Calculations on a 2D slab of 1T-hafnium(IV) sulfide (4 ML) with PBE+rVV10L yield an E_vac − E_VBM of 6.37 eV.
With DFT-LDA, we obtain for the neutral Ga_In defect in GaInS2 in R3m (28-atom simulation cell, with respect to the elemental phases) (remark: doubtful: it includes the strain energy of another functional's geometry) a formation energy E_f of -0.32 eV.
With r²SCAN, we obtain for Pb2STe in P4/mmm a D_calc of 7.658 g cm⁻³, a mean nearest-neighbour distance of 3.144 angstrom, a mean separation ⟨d⟩ between tellurium and its 6 closest neighbors of 3.145 angstrom and a mean separation ⟨d⟩ between sulfur and its 6 closest neighbors of 3.145 angstrom.
With PBE0, we obtain for AlGa2P3 in I-4m2 a calculated band gap of 2.96 eV.
With GGA-PBE, we obtain for caesium lead bromide(100) in I4/mcm (t_film = 16.6 Å) an E_surf of 0.11 J m-2.
With PET-OMat-S (machine-learned potential), we obtain for Fe3HfMn3Si6 in P2 (remark: not the ground state) a Debye temperature ΘD from the average sound velocity of 567.2 K.
Calculations on the neutral V_O defect (3-fold site) in zirconium oxide in Pca21 (O-rich environment, 24 atoms per supercell) with GGA-PBEsol yield a formation energy E_f of 6.25 eV.
With GGA-PBE, we obtain for SnGeS3Se in C2/m a formation energy referenced to the R-3m phases of Sn2S3Se and Ge2S3Se of 9.083 meV/atom.
Calculations on the neutral V_S defect in SSe5Ti2Zr in P3m1 (36-atom simulation cell, with respect to the elemental phases) with r2SCAN+rVV10 (remark: doubtful: it includes the strain energy of another functional's geometry) yield a formation energy E_f of 3.89 eV.
Calculations on a neutral Nb vacancy in TaNbN in P31m (27-atom cell) with r²SCAN yield a density of states N(E) averaged over approximately EF ± 0.4 eV of 0.356 states/eV per atom.
With GGA-PBE, we obtain for a (110)-oriented film of elemental tantalum (roughly 14 Å in thickness, outermost Ta sites occupied by Fe) a work function of 4.02 eV.
Calculations on GaInPSb in R3m with HSE06+D3(BJ) yield a calculated band gap of 0.78 eV.
With rev-vdW-DF2, we obtain for the I_S defect in MoS2Se2Ta in P-6m2 (1 out of 8) (remark: doubtful: it includes the strain energy of another functional's geometry) a substitutional energy of 0.64 eV.
With r2SCAN+rVV10, we obtain for the I_Se defect in elemental selenium in P3121 (1 out of 27) (remark: doubtful: it includes the strain energy of another functional's geometry) a substitutional energy of 0.91 eV.
Experiment gives InN (P63mc) an electron affinity of 5.8 eV (approximate value). With PBE+D3, we obtain for the (110) surface of InN in F-43m (14.1 Å film) a CBM depth below vacuum of 4.85 eV.
Calculations on a (110)-oriented film of ScSi4V (slab thickness of about 8 Å, indexed in the ordered cell, Sc atoms nearest the surface replaced with Y) with r²SCAN (remark: doubtful: the cells may differ in a second way, such as a distortion that only some of them made, so their differences needn't come from the stated change) yield a total magnetic moment per atom of 0.22 μB per atom.
With SCAN, we obtain for Cu4NaO3S in P3m1 a calculated band gap of 0.00 eV.
With GGA-PBEsol, we obtain for C2Hf3N6Zr5 in Pm an enthalpy of formation of -1.74 eV/atom.
With HSE, we obtain for Te substituting for Br (site 2 of 2) in Li3Cl2Br in P3m1 (1 in 8) a calculated width of the largest electronic gap close to EF of 3.450 eV, a calculated gap between the highest occupied and lowest unoccupied levels of 0.000 eV, a net μ_spin per cell of 1 μ_B and a largest local spin magnetic moment μ_spin of 0.479 μ_B.
Calculations on Ge2NiRu(100) in P21 (t_film = 14.3 Å) with PBE+rVV10L (remark: doubtful: it includes the strain energy of another functional's geometry) yield an E_surf of 1.73 J m-2.
With GGA-PBE, we obtain for ScSi4Zr3(100) in Imm2 (t_film = 9.5 Å) a mean nearest-neighbour distance of 2.582 angstrom, a geometric slab thickness excluding atomic radii of 7.896 angstrom and a shortest interatomic distance of 2.397 angstrom.
Calculations on the (100) surface of MgNb2O6 in P-421m (4.8 Å film) with SevenNet-l3i5 (machine-learned potential) yield an E_surf of 0.71 J m-2.
With HSE03, we obtain for NbO5V in Cm a calculated Eg (direct) of 3.237 eV.
With GGA-PBEsol, we obtain for the O_N defect (site 5 of 8) in Mo5N8W3 in P3m1 (x_O = 12.5%) a density of states N(E) averaged over approximately EF ± 0.4 eV of 0.463 states/eV per atom.
With r²SCAN, we obtain for the Sb_Mg defect (next to 6 Te) in CdMg4SeTe4 in R-3m (x_Sb = 25%) a density of states N(E) averaged over approximately EF ± 0.4 eV of 0.184 states/eV per atom.
Calculations on InAlS3 in R-3 with GGA-PBE yield a Debye temperature ΘD from the average sound velocity of 353.9 K.
Calculations on AlBaGa7Sr in Cm with PBE+D3(BJ) yield a density of states N(E) averaged over approximately EF ± 0.4 eV of 0.281 states/eV per atom.
With GGA-PBEsol, we obtain for the C_N defect (next to 6 W) in MoN3W2 in P-6m2 (1-in-12 doping, with +2% equibiaxial strain parallel to (0001)) a substitutional energy of -0.39 eV.
With GGA-PBE, we obtain for the (100) surface of SnPbSeTe in P4/nmm (4.4 Å film) a calculated band gap of 1.09 eV.
Calculations on the neutral V_Al defect in AlGaLi2O4 in C2/m (32 atoms/cell) with DFT-LDA yield a net μ_spin per cell of 3 μ_B and a largest local spin magnetic moment μ_spin of 0.350 μ_B.
As measured, SnSe (orthorhombic (GeS-type, Pnma)) has an electron affinity of 4.03 eV ((100) face, photoemission plus optical absorption). Calculations on NaCl-type tin(II) selenide(110) (t_film = 12.6 Å) with r²SCAN yield a CBM depth below vacuum of 3.79 eV.
With GGA-PBE, we obtain for GeMg4N8SiSn2 in P1 (remark: doubtful) a harmonic average of the effective mass of holes over crystal directions of 0.662 m₀.